Computed values

Task: estimate the r²SCAN result for Ca$_{3}$MnAl$_{3}$Si$_{2}$ (P-62m, hexagonal).
Answer: interband imaginary permittivity ε″ at 0.5 eV 23, interband imaginary permittivity ε″ at 0.75 eV 22, interband imaginary permittivity ε″ at 1 eV 21, interband imaginary permittivity ε″ at 1.25 eV 21, interband imaginary permittivity ε″ at 1.5 eV 24 and interband imaginary permittivity ε″ at 2 eV 19

Task: estimate the HSE06 result for C$_{4}$H$_{20}$MnN$_{2}$O$_{10}$S$_{2}$ (P-1, triclinic).
Answer: largest sphere-integrated Mn moment magnitude 4.30 μ_B

Q: What does r²SCAN give for Bi2O3 (P42/nmc)?
A: The average volume per atom is 17 A^3/atom.
Experimentally, Bi2O3 (P-421c) has a volume of 16.91 Å³/atom (diffraction).

Task: estimate the r²SCAN result for Ag$_{2}$ZrSn (P4/mmm, tetragonal).
Answer: ρ × λ (worst axis) 35.5 ×10⁻¹⁶ Ω m²

Task: estimate the HSE06 result for Au$_{6}$InSb (P4/mmm, tetragonal).
Answer: theoretical band-gap energy (incl. SOC) 0.00 eV

Task: estimate the r2SCAN+rVV10 result for GdNHBr (P6$_{3}$mc, hexagonal).
Answer: EFG V$_{zz}$ (Br) 6.96 ×10²¹ V/m², EFG asymmetry parameter η at the Br site 0.00, magnitude of e²qQ/h at the Br site 52.0 MHz and highest Br NQR frequency 26.0 MHz

Q: What does r²SCAN give for ZrCoRuSi$_{2}$ (I-4m2, tetragonal)?
A: The stiffness coefficient c$_{11}$ is 321 GPa, the stiffness coefficient c$_{12}$ is 144 GPa, the stiffness coefficient c$_{13}$ is 131 GPa, the stiffness coefficient c$_{33}$ is 339 GPa, the stiffness coefficient c$_{44}$ is 101 GPa and the stiffness coefficient c$_{66}$ is 133 GPa.

Q: What does r²SCAN give for Cu$_{5}$ZnIn$_{2}$ (P4/mmm, tetragonal)?
A: The average Bader volume of Cu is 13.3 Å^3, the average Bader volume of Zn is 13.3 Å^3 and the average Bader volume of In is 16.6 Å^3.

Task: estimate the HSE06 result for BaOsO4I (C2/m).
Answer: theoretical direct gap E$_{g}$^dir 1.73 eV

Task: estimate the r²SCAN result for Pt$_{2}$P (Cmc2$_{1}$, orthorhombic).
Answer: bare Drude plasma energy 3.01 eV, minimum unscreened ħω_p over polarizations 2.35 eV, lowest plasmon energy 20.23 eV, solar absorptance of an opaque sample 45 %, visible light transmission (VLT) through a 10 nm film 21 % and spectral extent of optical hyperbolicity 0.00 eV

Task: estimate the r2SCAN+rVV10 result for CeCd$_{2}$I$_{8}$ (C2/m, monoclinic).
Answer: average Bader volume of Ce 20.5 Å^3, average Bader volume of Cd 22.6 Å^3 and average Bader volume of I 49.2 Å^3

Q: What does r²SCAN give for DyTa$_{7}$O$_{19}$ (P-6c2, hexagonal)?
A: The bulk modulus K is 203 GPa.

Task: estimate the r²SCAN result for La$_{2}$MgNi$_{2}$ (P4/mbm, tetragonal).
Answer: reflectivity at 450 nm 59 %, reflectivity at 550 nm 59 %, reflectivity at 633 nm 59 % and reflectivity at 650 nm 60 %

Task: estimate the r²SCAN result for Zr5Pb3O (P63/mcm).
Answer: NN Zr–O separation 2.42 Å, Zr–Zr nearest-neighbor distance 2.91 Å and NN Zr–Pb separation 2.98 Å

Task: estimate the r²SCAN result for Ba$_{3}$Ni$_{7}$B$_{2}$ (R-3m, rhombohedral).
Answer: bare Drude plasma energy 2.45 eV, minimum unscreened ħω_p over polarizations 2.08 eV, lowest plasmon energy 9.81 eV, solar absorptance of an opaque sample 46 %, visible light transmission (VLT) through a 10 nm film 25 % and spectral extent of optical hyperbolicity 0.00 eV

Task: estimate the r2SCAN with spin–orbit coupling result for Rb3As (P63/mmc).
Answer: valence-band spin splitting 0.00 meV, spin-splitting parameter α of the valence band 0.00 eV Å, conduction-band spin splitting 0.00 meV and linear spin-splitting coefficient of the conduction band 0.00 eV Å